Calculated properties

compound	space group	system	functional	remark	result	measured
SnMoS4	R3m	-	HSE06+D3(BJ)	-	computed direct gap Eg,dir 1.514 eV; hole eff. mass (directional harmonic avg.) 0.857 mₑ	-
Sc6WO12	R-3	-	HSE06	-	computed direct gap Eg,dir 4.828 eV	-
Rb2TiBr4Cl2	I4/mmm	-	LDA	-	computed direct gap Eg,dir 1.355 eV	-
Sr3Al2S6	I4/mmm	-	HISS	-	computed direct gap Eg,dir 2.217 eV	-
HfZrSnSe6	P312	(0001) biaxial strain, ε = -1%	B1WC	-	computed direct gap Eg,dir 1.030 eV	-
Li2SnN2	P-3m1	-	QSGW	-	computed direct gap Eg,dir 4.030 eV	-
B4N3P	Cm	-	r2SCANh	-	computed direct gap Eg,dir 1.883 eV	-
orthorhombic bismuth metasilicate	Cmc21	-	r2SCAN+D3(BJ)-ATM+SOC	-	computed direct gap Eg,dir 3.063 eV	-
indium gallium zinc oxide	R3m	uniaxial ε_[0001] = +2%, ε⊥ = 0	PBEsol0	-	computed direct gap Eg,dir 3.482 eV	unstrained InGaZnO4 (R-3m): band gap 3.27 eV (powder, optical gap)
PbS2	Pnnm	-	optB88-vdW	-	computed direct gap Eg,dir 0.901 eV	-
Cu2TlAlSe4	I-42m	-	PBE0	-	computed direct gap Eg,dir 1.196 eV	-
CdMg4S4Se	I-4m2	(110) biaxial strain, ε = -3%	PBEsol+D3	-	computed direct gap Eg,dir 2.615 eV	-
InB4P5	Imm2	-	HSE06	doubtful	computed direct gap Eg,dir 0.276 eV	-
magnesium boronitride	P63/mmc	(0001) biaxial strain, ε = -2%	revM06	-	computed direct gap Eg,dir 4.569 eV	-
AgAlSTe	I212121	-	rev-vdW-DF2	-	computed direct gap Eg,dir 1.153 eV	-
HfZrSnS6	Cm	biaxially strained by +2% in the (001) plane, cell otherwise fixed	HSE06+D3(BJ)	-	computed direct gap Eg,dir 1.790 eV; E_strain 9.197 meV/atom; average in-plane stress (tensile positive) 3.266 GPa	-
LuScTe2BrCl	Pmm2	-	DD-RSH-CAM	-	computed direct gap Eg,dir 2.107 eV	-
YAl2B2N5	Imm2	-	LDA	-	computed direct gap Eg,dir 1.124 eV	-
LiTaPtHg	F-43m	at the lattice parameters of LiTaPtZn	HSE12s	-	computed direct gap Eg,dir 1.860 eV	-
ordered BeS0.5Se0.5	I-42d	ε_[100] = -0.8%, uniaxial	r2SCAN+D3(BJ)	-	computed direct gap Eg,dir 3.308 eV	-
SnCd4Se5	I-4	(001) biaxial strain, ε = +1%	r²SCAN	-	computed direct gap Eg,dir 1.726 eV	-
half-Heusler ZrRuTe	-	-	HSE06	-	computed direct gap Eg,dir 1.905 eV	-
Ga2SnSi3O11	P1	-	GGA-PBEsol	-	computed direct gap Eg,dir 2.763 eV	-
HfTi2SSe5	P3m1	at the lattice parameters of HfSn2SSe5	LDA	doubtful: the gap is so narrow that the bands may be crossed or inverted	computed direct gap Eg,dir 0.186 eV	-